When AlBaSiH (space group Cm) is calculated with DFT-PBEsol (remark: doubtful), the volume is 20 Å³/atom. When rock-salt NaF (space group Fm-3m) (+1% biaxial strain in the (001) plane) is calculated with DFT-PBEsol, the volume is 13 Å³/atom. Measurements on unstrained NaF (Fm-3m) find a volume of 12.49 Å³/atom (341 K, diffraction). When InKS₂ (space group R-3m) is calculated with PET-OMat-S (machine-learned potential), the volume is 25 Å³/atom. When InKS2 (C2/c) is measured, the volume is 27.91 Å³/atom (diffraction). We ran PET-OMAD-S (machine-learned potential) on Sn₄SbAs₃ (space group Pm-3m) and found that its volume is 25 Å³/atom. When rock-salt SnAs (space group Fm-3m) (at 1.5 GPa) is calculated with PET-MAD-S 1.6 (machine-learned potential), the volume is 23 Å³/atom. When TiS (space group P63/mmc) is calculated with DFT (r2SCAN), the volume is 15 Å³/atom. Experimentally, it has a volume of 15.18 Å³/atom (diffraction). When GaInP₂ (space group P3m1) (+2.4% [0001] uniaxial strain) is calculated with GFN1-xTB (tight binding), the volume is 24 Å³/atom. We ran DFT (LDA) on CuRuTi₂ (space group P4/mmm) and found that its volume is 14 Å³/atom.